First-principles data

SCAN predicts that trigonal NbMoSe2S2 (P3m1, #156) has a DOS near E_F (about ±0.4 eV) of 0.370 states/eV per atom. r2SCAN gives monoclinic TaNbAs3P (Cm, #8) a theoretical band gap of 0.00 eV. r2SCAN gives the neutral bromine vacancy in hexagonal CsVBr3 (P63/mmc, #194) (30-atom supercell) (remark: not the ground state) an average nearest-neighbor outward relaxation at the defect site of -0.016 angstrom and a maximum host-atom displacement of 0.113 angstrom. PBE+D3 predicts that a (110)-oriented orthorhombic SiCO4 surface (C2221, #20) (9.0 Å thick film) has an IP of 9.03 eV. rSCAN gives the (11-20) surface of Li2ZnSi3 (P3m1) (8.1 Å film) (remark: doubtful: it includes the strain energy of another functional's geometry) a surface energy γ of 0.84 J m-2. PBEsol gives monoclinic TiMoSi2 (P21/m, #11) an a of 4.836 angstrom, a b-axis length of 3.985 angstrom, a length of lattice vector c of 5.905 angstrom, a mass density of 5.838 g/cm3, a mean nearest-neighbour distance of 2.508 angstrom and a lattice angle β of the conventional cell of 91.36 degrees. Measurements on InSe (R3m) find a formation enthalpy of -118 kJ/mol (at 298 K). LDA predicts that γ-indium monoselenide has a formation energy from the elements of -0.48 eV atom⁻¹. PW91 predicts that α-LiSiNO has a theoretical widest DOS gap near the Fermi level E_F of 5.318 eV and a theoretical highest occupied to lowest unoccupied eigenvalue gap of 5.318 eV. PBE0@PBE gives a (100)-oriented orthorhombic ordered Hf0.5Zr0.5O2 surface (Pmmn, #59) (3.6 Å thick film) a theoretical minimum vertical band gap of 6.305 eV. r2SCAN gives the (110) surface of rock-salt LaSe (Fm-3m) (6.4 Å film) a surface energy γ of 0.94 J m-2. LDA predicts that Ta4C3P (Pm-3m) has a volume of 11.9 Å^3/atom. PBE predicts that tetragonal Li4SrB2O6 (P42/mnm, #136) has a theoretical band gap of 4.19 eV. SCAN gives manganese incorporated on the lithium sublattice in tetragonal lithium hydroxide (P4/nmm, #129) (1-in-8 doping, with -1% equibiaxial strain parallel to (001)) (remark: doubtful: it includes the strain energy of another functional's geometry) a ΔE_sub of 3.72 eV. PBE gives orthorhombic Sc2InGaN4 (Pmm2, #25) (remark: doubtful: it includes the strain energy of another functional's geometry) a mixing enthalpy with respect to Pmmn ScInN2 and Pmmn ScGaN2 of 22.32 meV per atom. LAK gives the (100) surface of HfO2 (P42/nmc) (8.9 Å film) (remark: doubtful: it includes the strain energy of another functional's geometry) a surface energy γ of 1.75 J m-2. PET-OMAD-S (machine-learned potential) gives gallium incorporated on the silicon sublattice (site 2 of 2) in rhombohedral Ge5Si (R3, #146) (1/4 substitution) a ΔE_sub of 0.03 eV.